Computed values

Compound & Space group & Case & Method & Remark & Result & experimental value \\
\hline
Sc₂InSe & R3̄m & - & DFT (PBEsol) & - & cell volume per atom 22 Å³ per atom & - \\
Sr₂CrNbO₆ & C2/m & ε = +3% along [010], all other strain components zero & CAM-B3LYP & not the ground state & largest local spin magnetic moment μ_spin 2.580 Bohr magnetons; elastic strain energy 10.80 meV per atom; tension-positive uniaxial stress 9.162 GPa & - \\
YAlH6 & R-3m & - & r2SCAN meta-GGA & - & ρ 2.939 g/cm3; avg. NN distance rNN 1.782 Å; a 4.305 Å; unit cell dimension c 12.88 Å; average distance from the Al site to its 6 nearest neighbors 1.692 Å & - \\
ZrMo2C & Cmmm & - & HSE06 hybrid DFT & - & calculated energy gap 0.0 eV & - \\
ordered InAs₀.₅P₀.₂₅Sb₀.₂₅ & I4̄ & +2% equibiaxial strain in (001) & GFN1-xTB (tight binding) & without LO-TO splitting & top zone-centre optical mode 313 cm-1 & - \\
ordered In₀.₇₅Ga₀.₂₅Te₀.₂₅S₀.₇₅ & Pm & +0.5% equibiaxial strain in (001) & HSE06 hybrid DFT & - & calculated energy gap 1.8 eV & - \\
Na₃In₂GaO₆ & P3̄1m & under uniaxial strain of +1% in the [0001] direction & DFT (PBEsol) & - & cell volume per atom 12 Å³ per atom & - \\
TaW₂MoAs₄ & Pmm2 & - & r2SCAN meta-GGA & - & mean density of states in a window of roughly ±0.2 eV centred on EF 0.503 states/eV per atom & - \\
ZrIr₂Pd & P4/mmm & - & DFT-LDA & - & calculated energy gap 0.0 eV & - \\
BaSe₃ (barium triselenide) & P4̄2₁m & - & DFT (PBEsol) & - & lowest zone-center optical phonon frequency (negative if imaginary) 59.25 cm-1; average lattice thermal conductivity at 300 K 1.142 W/(m K); lattice thermal conductivity κ⊥ (normal to c) at 300 K 1.137 W/(m K); lattice thermal conductivity parallel to c (300 K) 1.151 W/(m K); average lattice thermal conductivity of the isotopically pure crystal at 300 K 1.149 W/(m K) & thermal conductivity = 1.07 W/(m K) (polycrystal, 295 K, total thermal conductivity of a semiconductor) \\
ordered AlP₀.₂Sb₀.₈ & I4̄ & -1.2% equibiaxial strain in (001) & DFT (PBEsol) & - & cell volume per atom 27 Å³ per atom & - \\
CaZn₂Cu₄ & I4/mmm & - & PET-OMAD-S (machine-learned potential) & without LO-TO splitting & top zone-centre optical mode 267 cm-1 & - \\
gamma′-Ni3Al & Pm-3m & - & LDA (VWN) & - & magnetization M 0.1 μB/atom & saturation moment per atom = 0.0575 μB (L12) \\
PtSBr₂ & P2₁/m & -1% equibiaxial strain in (100) & DFT-LDA & - & cell volume per atom 22 Å³ per atom & - \\
GaTiO & P4/nmm & - & HSE06 hybrid DFT & - & lowest zone-center optical phonon frequency (negative if imaginary) 100.6 cm-1 & - \\
Na₄AuIBrCl & P2/m & under uniaxial strain of +0.8% in the [001] direction & MACE-MPA-0 (machine-learned potential) & - & cell volume per atom 29 Å³ per atom & - \\